Computed values

With r²SCAN, we obtain for SrTi<sub>2</sub>Pt<sub>2</sub> (I4/mmm, no. 139) (in the SrZr<sub>2</sub>Pt<sub>2</sub> lattice) a ρ(300 K) of 31.3 μΩ·cm.
With r²SCAN+SOC, we obtain for BaZnSn (Cmcm, no. 63) a theoretical band gap of 0.00 eV.
With PBEsol, we obtain for alumina (Cmc2<sub>1</sub>, no. 36) ((001) in-plane biaxial strain of +2%) a theoretical band gap of 4.01 eV. Experiment gives unstrained Al2O3 (phase not stated) a band gap of 8.8 eV (direct).
Calculations on Au<sub>2</sub>AsPSe<sub>8</sub> (C2, no. 5) with HSE06 yield a theoretical smallest valence-to-conduction band gap at the same k-point of 1.375 eV.
Calculations on BaSr<sub>3</sub>SbBr<sub>5</sub> (Imm2, no. 44) ((010) biaxial strain, ε<sub>∥</sub> = -2.4%, ε<sub>⊥</sub> = 0) with PBEsol yield a lowest optical-branch frequency at the BZ center (negative for an imaginary mode) of 32.95 cm-1.
Calculations on ReRh<sub>2</sub> (Cmcm, no. 63) with vdW-DF-cx yield a mean density of states in a window of roughly ±0.2 eV centred on E<sub>F</sub> of 0.641 states/eV per atom.
Calculations on BaMg2AgSi (I4mm) with LDA yield a heat of formation of -0.33 eV atom⁻¹.
Calculations on Cs<sub>2</sub>SeF<sub>2</sub>Cl<sub>4</sub> (I4/mmm, no. 139) (+0.75% strain applied along the [110] axis) with HSE06 yield a theoretical smallest valence-to-conduction band gap at the same k-point of 3.798 eV.
With MS-B86bl, we obtain for gallium phosphide a heat of formation of -0.41 eV atom⁻¹. In the lab, it shows a formation enthalpy of -100.2 kJ/mol (zincblende, 298 K).
Calculations on BaSr2ZrAl2O9 (P-3m1) with r²SCAN yield an atomic volume of 12.3 Å^3/atom.
Calculations on Al4NPAs2 (P-42m) (-2% biaxial strain in the (001) plane) with PET-MAD-S 1.6 (machine-learned potential) yield a lowest optical-branch frequency at the BZ center (negative for an imaginary mode) of 118.1 cm-1.
With HSE06, we obtain for YAg<sub>2</sub>Zn<sub>2</sub> (I4/mmm, no. 139) a heat of formation of -0.23 eV atom⁻¹.
With PBEsol, we obtain for Ag<sub>2</sub>In<sub>2</sub>Se<sub>3</sub>S (Pm, no. 6) a polycrystalline P-wave velocity of 3.515 km/s, a shear sound speed (polycrystalline) of 1.504 km/s and a Debye temperature (elastic) of 169.5 K.
With HSE06, we obtain for SnSiO<sub>4</sub> (Cmmm, no. 65) a theoretical band gap of 4.10 eV.
With PBEsol+D3, we obtain for fluorine (R-3m, no. 166) (under 1.5 GPa pressure) (remark: without LO-TO splitting) a highest phonon wavenumber at q = 0 (without LO–TO splitting) of 1004 cm-1.
With PBEsol, we obtain for InGa<sub>6</sub>P<sub>7</sub> (R3m, no. 160) a heat of formation of -0.36 eV atom⁻¹.
Calculations on ScIn<sub>2</sub>AlN<sub>4</sub> (Cmmm, no. 65) with OFR2 yield a m<sub>e</sub>* of 0.16 m_e.
With HSE06, we obtain for wolframite-type gallium tantalate (P2/c, no. 13) (+1% [100] uniaxial strain, lateral dimensions fixed) a theoretical smallest valence-to-conduction band gap at the same k-point of 5.346 eV.
With HISS, we obtain for L12 TiPd<sub>3</sub> ((111) in-plane biaxial strain of +1.5%) (remark: doubtful: the average over energy may be far from the value at the Fermi level itself, and can even change the other way) a mean density of states in a window of roughly ±0.2 eV centred on E<sub>F</sub> of 0.306 states/eV per atom.
Calculations on 2H-tungsten disulfide (-1.5% strain applied along the [1-100] axis) with r²SCAN+rVV10 yield a theoretical smallest valence-to-conduction band gap at the same k-point of 1.970 eV. In the lab, unstrained WS2 (P63/mmc) shows a smallest direct gap of 1.97 eV (spectroscopic ellipsometry).
Calculations on W<sub>2</sub>GeC (P6<sub>3</sub>/mmc, no. 194) (in the Nb<sub>2</sub>GeC lattice) with vdW-DF2 yield a mean density of states in a window of roughly ±0.2 eV centred on E<sub>F</sub> of 0.642 states/eV per atom.
Calculations on Ti<sub>6</sub>BSb<sub>2</sub> (P-62m, no. 189) with r²SCAN+rVV10 yield a mean density of states in a window of roughly ±0.2 eV centred on E<sub>F</sub> of 0.416 states/eV per atom.
Calculations on AlBAs<sub>2</sub> (P-4m2, no. 115) (in the AlBP<sub>2</sub> lattice) with LDA yield a harmonic mean of the directional hole effective masses of 0.252 m_e.
With PET-OMat-S+D3(BJ) (machine-learned potential), we obtain for SrGaAlTe4 (P4/nbm) (remark: without LO-TO splitting) a highest phonon wavenumber at q = 0 (without LO–TO splitting) of 327 cm-1.